Simulation summary

When C10H8Br2Cl2N2Pd (P-1, No. 2) (under 0.5 GPa) is calculated with rVV10, the V/N is 13.2 Å3/atom. Experimentally, C10H8Br2Cl2N2Pd (P-1) at ambient pressure has a volume of 14.00 Å³/atom (150 K, diffraction).
We ran PET-MAD-S 1.6 (machine-learned potential) on K3Rb3H4Cl2 (C2, No. 5) and found that its heat of formation is -0.91 eV per atom.